When orthorhombic SiC (silicon carbide) (space group Cmmm) (applied [010]–[100] shear of +2.25%) is calculated with r2SCAN+D3(BJ), the calculated energy band gap is 0.00 eV. In experiments on unstrained SiC (4H polytype, P63mc), the band gap is 3.26 eV. When GaP (space group F-43m) (on the lattice of GaAs) is calculated with DFT-PBE, the calculated energy band gap is 0.57 eV. In experiments on unstrained GaP (cubic, F-43m), the band gap is 2.26 eV (300 K). When tetragonal rutile tin dioxide (-2% (001) biaxial strain) is calculated with GW (G₀W₀@PBE), the calculated energy band gap is 2.57 eV. Experiment gives SnO2 (P42/mnm) a band gap of 3.6 eV (n-type). We ran DFT (LDA) on zinc-blende CdTe (space group F-43m) and found that its calculated energy band gap is 0.64 eV. In the lab, it shows a band gap of 1.5 eV (sphalerite, at Γ). When InGaNAs (space group P3m1) is calculated with DFT-PBEsol, the calculated energy band gap is 0.00 eV. When SnSi3 (space group P-4m2) (+1.5% biaxial strain in the (001) plane) is calculated with DFT-PBE, the calculated energy band gap is 0.39 eV. When GaAlN2 (space group R3m) is calculated with GW (G₀W₀@PBE), the calculated energy band gap is 4.06 eV. When hexagonal BP (boron phosphide) (space group P6₃/mmc) is calculated with TPSS, the calculated energy band gap is 0.00 eV. When BP (adamantine, F-43m) is measured, the band gap is 2.0 eV (300 K). When rock-salt MgS (space group Fm-3m) (at 10 GPa) is calculated with GW (G₀W₀@PBE), the calculated energy band gap is 4.56 eV.